HfSi5N8 [R-3m, No. 166]
functional: GGA-PBEsol
calculated Eg^dir: 1.824 eV

1T-SnSe2 [P-3m1]
functional: optB88-vdW
calculated Eg^dir: 0.440 eV
expt.: smallest direct gap = 1.62 eV (optical measurement)

Li7SbO6 [R3]
functional: HSEsol
calculated Eg^dir: 5.224 eV

GeSb2S4 [R3m, No. 160], +1.5% (0001) biaxial strain
functional: r²SCAN
calculated Eg^dir: 0.234 eV

BiNaO2 [R-3m, No. 166]
functional: HSE06@PBE
calculated Eg^dir: 2.819 eV

ordered Mg0.25Zn0.75O [I-42m, No. 121], -0.75% (001) biaxial strain
functional: GGA-PBE
calculated Eg^dir: 1.275 eV
expt.: Mg0.25Zn0.75O (alloy, wurtzite, P63mc): band gap = 3.8 eV (film, 300 K, optical absorption)

BaSrHf2O6 [P4/mmm]
functional: GGA-PBEsol
calculated Eg^dir: 3.715 eV

Y2GeSiO7 [Cm, No. 8], +0.75% (010) biaxial strain
functional: GGA-PBE
calculated Eg^dir: 4.366 eV

CuLiCl2 [R-3m, No. 166], under 9 GPa
functional: HSE06+SOC
calculated Eg^dir: 4.849 eV

GaInSTe [Pm, No. 6], +2.4% (001) biaxial strain
functional: r²SCAN
calculated Eg^dir: 1.230 eV

Cd2CaP2 [P-3m1, No. 164], +2% biaxial strain parallel to (0001), zero out-of-plane strain
functional: HSE06@PBE
calculated Eg^dir: 1.463 eV
expt.: unstrained Cd2CaP2 (P-3m1): band gap = 1.58 eV (powder, photoluminescence)

CoVSi [F-43m, No. 216]
functional: GGA-PBE
calculated Eg^dir: 1.048 eV

orthorhombic SiS2 [Ibam, No. 72]
functional: HSE
calculated Eg^dir: 4.134 eV

tetragonal WO3 [P4/nmm, No. 129]
functional: GGA-PBE
calculated Eg^dir: 0.584 eV
expt.: WO3 (P21/c): smallest direct gap = 3.5 eV (direct optical gap, photoelectrochemical)

AlInO3 [R3, No. 146]
functional: HSE06@PBE
calculated Eg^dir: 4.200 eV

Ga2InScO6 [P-3m1, No. 164], -3% biaxial strain parallel to (10-10), zero out-of-plane strain
functional: HSE
calculated Eg^dir: 4.499 eV

AlIn2P2As [P3m1, No. 156]
functional: PBE0@PBE
calculated Eg^dir: 1.839 eV

VTaO5 [P21/m, No. 11], -3% uniaxial deformation along [100]
functional: GGA-PBEsol
calculated Eg^dir: 1.688 eV

Al2GaN3 [C222, No. 21], under 5 GPa
functional: r²SCAN
calculated Eg^dir: 4.016 eV
expt.: Al2GaN3 (alloy, P63mc): band gap = 4.87 eV (film, optical transmittance and reflectance)

rhabdophane-type LaPO4
functional: PBE0
calculated Eg^dir: 7.924 eV
expt.: LaPO4 (P21/c): band gap = 8.7 eV

cubic Cs3Sb, under 1 GPa
functional: GGA-PBEsol
calculated Eg^dir: 1.081 eV
expt.: Cs3Sb (alloy, Fd-3m) at ambient pressure: band gap = 1.6 eV (300 K)

BN, 2D sheet, under an in-plane biaxial strain of +1.6%
functional: HSE
calculated Eg^dir: 5.992 eV

SnGe4Te5 [Cm], +1.2% uniaxial strain along [100]
functional: GGA-PBEsol
calculated Eg^dir: 0.345 eV

1T-HfSe2 [P-3m1]
functional: rVV10
calculated Eg^dir: 1.365 eV
expt.: smallest direct gap = 2.02 eV (1T, reflectivity)